First-principles data

At the GGA-PBEsol level, Cs2N2Te (space group No. 166) shows a cell volume per atom of 34.1 Å^3/atom.
According to DFT-LDA, Al7Sb (space group No. 187) has a cell volume per atom of 17.7 Å^3/atom.
At the PBEsol+SOC level, CoPt7 (space group No. 225) (remark: doubtful) shows a magnetic moment of 0.46 μ_B/atom.
According to r2SCAN0, HfSiO4 (space group P-421m) has a computed bandgap of 5.95 eV. As measured, HfSiO4 (amorphous) has a band gap of 6.0 eV.
According to r²SCAN, O5PSb (space group No. 129) has a cell volume per atom of 11.4 Å^3/atom. In the lab, O5PSb (C2/c) shows a volume of 12.35 Å³/atom (diffraction).
At the optB88-vdW level, YScAs (space group P4/nmm) shows an average DOS within approximately ±0.2 eV of the Fermi level of 0.786 states/eV per atom.
At the HSE level, ordered InP0.2Sb0.8 (space group No. 82) shows a CBM effective mass of 0.03 m₀.
At the HSE03 level, ordered Cd0.4Zn0.6Te (space group No. 119) shows a computed bandgap of 1.67 eV. Experimentally, Cd0.4Zn0.6Te (alloy, zinc blende, F-43m) has an optical gap of 1.7 eV (film, direct; thermally evaporated, annealed at 400 C in Ar, UV-VIS-NIR spectroscopy).
According to SevenNet-l3i5 (machine-learned potential), C4Nb2SiTi (space group No. 156) (under uniaxial strain of +1.6% in the [11-20] direction) has a cell volume per atom of 13.0 Å^3/atom.
According to LDA (VWN), AuInY (space group No. 189) has a computed bandgap of 0.00 eV.
According to SevenNet-0 (machine-learned potential), Al3Ga2N3P2 (space group No. 160) (pressurized to 2.5 GPa) has a lowest zone-centre optic mode frequency (negative when imaginary) of 46.29 cm^-1.
At the PET-OMAD-S (machine-learned potential) level, Ca2HgNBi (space group P4/mmm) (remark: without LO-TO splitting) shows a top zone-centre optical mode of 396 cm^-1.
At the PET-OMat-S (machine-learned potential) level, BiCoS (space group No. 31) shows a formation energy from the elements of -0.18 eV atom⁻¹.
At the PET-OMAD-S (machine-learned potential) level, IrPtTi (space group No. 194) (remark: without LO-TO splitting) shows a top zone-centre optical mode of 276 cm^-1.
According to r²SCAN, OScY3 (space group No. 221) has a theoretical density of 4.688 g/cm3, an average nearest-neighbor distance ⟨dNN⟩ of 2.641 Å, a lattice parameter a of 4.878 Å and an average of the 12 shortest interatomic distances from the Sc site of 3.449 Å.
According to PET-MAD-S 1.6+D3(BJ) (machine-learned potential), RbRhSe2 (space group No. 160) has a formation energy from the elements of -0.87 eV atom⁻¹.